| compound | symmetry | case | measured | functional | remark | result |
|---|---|---|---|---|---|---|
| MoTe2 | P21/m | sheet, 2 layers | MoTe2 (1T' (monoclinic), P21/m): work function = 4.5 eV (film, UPS) | WC | - | work function 4.54 eV |
| Al4As2InP3 | Cm | - | - | PBE+D4 | doubtful | hole mass (harmonic mean over directions) 0.435 m_e |